- Li2CuVS4 in P-42m: hybrid DFT (HSE06) computed VBM–CBM gap 2.40 eV
- LiYSnTe3 in Imm2, temperature: 600, bands: hse06, carriers: holes, doping: 19: phonons at Γ and the response to a field (r2SCAN+rVV10) ε_s (AMSET input) 41.4, effective polar optical phonon energy ħω_po 21 meV
- Zn₃Mg₆Ca in #186: DFT (r2SCAN) formation energy from the elements -0.01 eV per atom
- In₂SiTe in #122: hybrid DFT (HSE06) computed lowest direct bandgap 1.10 eV
- Ga₂BiO₆ in #136: r2SCAN, from the Fermi surface average Drude plasma frequency 1.18 eV
- Ru₃Ta₄ in #166: DFT-PBEsol volume 15.8 Å3/atom
- Hg₂GeTe₄ in #82, temperature: 600, bands: hse06, carriers: holes, doping: 19: perturbation theory (r2SCAN) clamped-ion permittivity ε_∞ used for AMSET transport calculations 12.8
- PtAsP in P213: hybrid DFT (HSE06) computed VBM–CBM gap 1.12 eV
- CH3NH3Na2InSi(BF4)2F6 in P1: DFT (r2SCAN) B_0 9 GPa
- Al₄AgCs₃O₈ in #29: G0W0 with spin-orbit coupling computed VBM–CBM gap 4.78 eV
- NbZr₃N₄ in #221: DFT (r2SCAN) density 7.49 g cm⁻³, energy relative to the most stable decomposition products 77 meV per atom, cohesive energy (E_coh) 7.04 eV per atom, total DOS at the Fermi energy 0.39 per eV per atom
- PbSb₄Te₇ in #164: rev-vdW-DF2 volume 33.0 Å3/atom
- TlTbF4 in P3m1, (11-20) surface: DFT (r2SCAN) surface formation energy 0.42 J/m²
- HgCu₂O₂ in #12: r2SCAN+U shear elastic modulus 11 GPa, elastic modulus (E) 30 GPa
- NOPF₆ in #9: hybrid DFT (HSE06) computed VBM–CBM gap 4.71 eV
- ordered PbHf₀.₅Ti₀.₅O₃ in #146: hybrid DFT (HSE06) formation energy from the elements -2.47 eV per atom
- Ga₂CaO₄ in #11: DFT (r2SCAN) volume 11.8 Å3/atom; vs experimental value: Ga2CaO4 (P21/c): volume = 13.29 Å³/atom (diffraction)
- TlCs₂AsTe₃ in #198: hybrid DFT (HSE06) computed VBM–CBM gap 1.85 eV
- Ga₂Y in #191: DFT (r2SCAN) phonon-limited electrical resistivity at 300 K in the lowest-resistivity direction 23.10 μΩ-cm, ρ_max/ρ_min over crystal directions 2.00, r2SCAN electron-phonon resistivity at 77 K in the Ziman approximation 5.55 μΩ-cm, temperature coefficient of the phonon-limited resistivity at 300 K in r2SCAN 0.348 % per K, Drude momentum relaxation time at T = 300 K calculated with r²SCAN 7.7 fs, plasma energy ħω_p (r2SCAN) 4.78 eV
- Re₃H in #167: DFT (r2SCAN) shear elastic modulus 237 GPa, elastic modulus (E) 590 GPa
- Nd₆Sr₂₁O₂₆ in #139, (1 1 0) face: DFT (r2SCAN) surface formation energy 0.53 J/m²
- TaTiSrTl₅Se₈ in #3: hybrid DFT (HSE06) computed VBM–CBM gap 2.44 eV
- Os₂RuHf₃ in #123: DFT (r2SCAN) formation energy from the elements -0.83 eV per atom
- BaSrZnGe in F-43m: DFT (r2SCAN) net spin moment 0.00 Bohr magnetons per atom
- Mo₂Ti₂CN₃ in #194, spin-orbit: if heavy: anisotropic Eliashberg theory in r2SCAN anisotropic Migdal–Eliashberg critical temperature T_c (r²SCAN, SOC-corrected where applicable) 2.5 K
- Th4Ru7As6 in Im-3m, gap: HSE06, wavelength: 365, period: 100, width: 30, height: 150: PBEsol, with independent particles film refractive index at 365 nm 3.28, optical constant k of the film at 365 nm 2.50
- zincblende Sn₀.₅Si₀.₅, temperature: 600, bands: hse06, carriers: electrons, doping: 19: perturbation theory (r2SCAN) clamped-ion permittivity ε_∞ used for AMSET transport calculations 14.7
- Au₂BaS₂ in #141: r2SCAN+rVV10 B_0 42 GPa
- Al₄Zn in #166: DFT (r2SCAN) volume 15.7 Å3/atom
- SiS2 in Fdd2: hybrid DFT (HSE06) computed VBM–CBM gap 4.13 eV
- Zr8C3N4 in C2/m: DFT (r2SCAN) computed VBM–CBM gap 0.00 eV
- RuPoSe in Pca21: optB86b-vdW density 10.15 g cm⁻³, energy relative to the most stable decomposition products 60 meV per atom